First-principles data

vdW-DF-cx run on (101) NiMo4Ta5 surface in P4/mmm, film thickness 9.4 Å finished: DOS near EF (about ±0.2 eV) = 1.032 states/eV per atom
r2SCAN meta-GGA run on (11-20) NiPtCoSi3 surface in R3m, film thickness 3.7 Å (remark: doubtful: the cells may differ in a second way, such as a distortion that only some of them made, so their differences needn't come from the stated change) finished: DOS near EF (about ±0.2 eV) = 0.654 states/eV per atom
r2SCAN meta-GGA run on Ni3Sb in I4/mmm, (100) surface, 5.5 Å film finished: DOS near EF (about ±0.2 eV) = 1.290 states/eV per atom
HSE06 hybrid DFT run on (100) CuCo2Ru surface in I-4m2, film thickness 7.0 Å finished: DOS near EF (about ±0.2 eV) = 0.336 states/eV per atom, spin polarization near the Fermi level = -41.51 %, largest local magnetic moment (spin contribution) = 2.323 Bohr magnetons
r2SCAN+rVV10 run on (100) Ni2YSb2 surface in P4/nmm, film thickness 4.4 Å finished: DOS near EF (about ±0.2 eV) = 0.573 states/eV per atom
HSE06 hybrid DFT run on L12 Fe3Ge finished: DOS near EF (about ±0.2 eV) = 0.257 states/eV per atom, spin polarization near the Fermi level = -1.11 %, largest local magnetic moment (spin contribution) = 2.867 Bohr magnetons; vs measured: ordered moment 2.2 μB (for Fe, by magnetisation measurements)
vdW-DF2 run on (0001) Ni3Pt3Mo surface in P6_3/m, film thickness 4.3 Å finished: DOS near EF (about ±0.2 eV) = 1.179 states/eV per atom
HSE12s run on (010) Pd2MoGe3 surface in Pmc2_1, film thickness 9.3 Å finished: DOS near EF (about ±0.2 eV) = 0.458 states/eV per atom